Simulation summary

crystal, space group, experiment, theory, energy of formation [eV/atom]
KMgCuC4, P4_222, -, DFT (r2SCAN), 0.34
LaMg2Si2, P4/mmm, -, DFT (r2SCAN), -0.53
LiZnSi, P-6m2, -, DFT (r2SCAN), -0.20
KCuZnAs4, I-4m2, -, r²SCAN+rVV10, -0.19
Eu5Nb4MoO20, C2/c, -, DFT (r2SCAN), -3.10
Rb2TiO3, Cmcm, -, DFT (r2SCAN), -2.62
K2NiF4, I4/mmm, -, hybrid DFT (HSE06), -2.74
Ag2Se, Pnma, "Ag2Se (P212121): formation enthalpy -9 kcal/mol, or -0.13 eV/atom (298 K)", DFT (r2SCAN), -0.12
SnSe2, R-3m, "SnSe2 (P-3m1): formation enthalpy -120 kJ/mol, or -0.43 eV/atom (298 K, thermochemical tables)", r²SCAN+rVV10, -0.44
Rb3LiBe2F8, P-3m1, -, DFT (r2SCAN), -3.30
ScRh2Cu5Zn2, P4/mmm, -, DFT (r2SCAN), -0.31
BiAlO4, I4_1md, -, DFT (r2SCAN), -1.84
Ta3NbB4S2, P3m1, -, r²SCAN+rVV10, -0.88
Ra2LaTaO6, R3, -, r²SCANh, -3.18
Cr3O2F5, C2/c, -, r²SCAN+U, -2.71
Ba3SiO5, I4/mcm, -, DFT (r2SCAN), -3.16
BaVCoAs2, P4/nmm, -, DFT (r2SCAN), -0.76
Na2TcF6, P4_2/mnm, -, DFT (r2SCAN), -2.80
AlPS4, P42/nmc, -, r²SCAN+rVV10, -0.66
Rb2AgBiI6, P-3, -, r²SCAN+rVV10, -0.94
SrSb2O4, C2/c, -, r²SCAN+rVV10, -1.99
RhAuSnBi3, Cm, -, DFT (r2SCAN), -0.06
Ba2GeSe4, P2_1/m, -, DFT (r2SCAN), -1.60
Cl2·2H2O, Cm, -, r²SCAN+D4, -0.82